Computed values

We ran Stillinger-Weber (force field) on Hg2Zn5S6Te in #160 and found that its lowest optical phonon frequency at Γ (imaginary shown as negative) is 28.51 cm⁻¹.
We ran GFN1-xTB (tight binding) on Ge3C in #11 and found that its V/N is 18.6 Å³ per atom.
We ran r2SCAN meta-GGA on α-Si3N4 in P31c and found that its harmonic mean of the directional hole effective masses is 1.369 m_0.
When MgB2Br8 in #164 is calculated with PBE+D3(BJ), the V/N is 30.3 Å³ per atom.
When Ge (diamond, Fd-3m) is measured, the bulk modulus is 75 GPa (300 K). We ran DFT (PBE) on simple cubic germanium and found that its bulk modulus B is 69 GPa.
We ran PBE+D3(BJ) on W2Mo2S5Se3 in #156 (under biaxial strain of -1.5% in the (0001) plane) and found that its ΔE vs. the undeformed cell is 7.359 meV/atom and its mean in-plane stress (negative in compression) is -4.254 GPa.
When Fe3CoNi2 in #12 (uniaxially strained by -1% along [001]) is calculated with DFT (PBEsol), the magnetic moment is 1.78 μB per atom.
As measured, unstrained WSe2 (layered bulk crystal, P63/mmc) has a band gap of 1.32 eV (scanning tunnelling spectroscopy). We ran rev-vdW-DF2 on 2H-tungsten diselenide ((0001)-plane biaxial strain: +1.5%, cell clamped out of plane) and found that its calculated energy band gap is 0.94 eV.